SrAg2S2 [I4_1/amd]; HSE06; conduction-band effective mass: 0.28 mₑ
CaSnO3 [P4/mbm]; MACE-MPA-0 (machine-learned potential); atomic volume: 13 Å^3/atom [observed: CaSnO3 (Pm-3m): volume = 10.97 Å³/atom (diffraction)]
La4Ag2InGa [R-3m]; PBEsol; density of states within about 0.2 eV of the Fermi energy: 1.109 states/eV per atom
TaWSi2 [R-3m]; r2SCAN; density of states within about 0.2 eV of the Fermi energy: 0.692 states/eV per atom; mean Fermi velocity ⟨vF⟩: 4.890 10⁵ m/s